| Compound | Space group | Method | Volume [Å³ per atom] | experiment |
|---|---|---|---|---|
| In3Al9S14 | No. 6 | PBEsol | 19 | - |
| wurtzite AlAs | - | SevenNet-l3i5 (machine-learned potential) | 24 | AlAs (F-43m): volume 22.67 Å³/atom (diffraction) |